According to DFT (PBEsol), Al3BSbAs3 [Amm2] (remark: doubtful) has a relative permittivity ε_r (electronic contribution, averaged over directions) of 11.15 and a static refractive index n(0) averaged over directions of 3.339.
At the PET-OMat-S+D3(BJ) (machine-learned potential) level, BaAl2Se4 [I422] shows a bulk modulus B of 33 GPa.
At the vdW-DF-C09 level, barium magnesium tetrafluoride [Cmc2_1] shows a computed E_g of 7.03 eV. In experiments on it, the optical gap is 9.5 eV (absorption onset from transmission and excitation spectra).
According to B3LYP, Li2SnSe3 [Imm2] has a bulk modulus B of 26 GPa.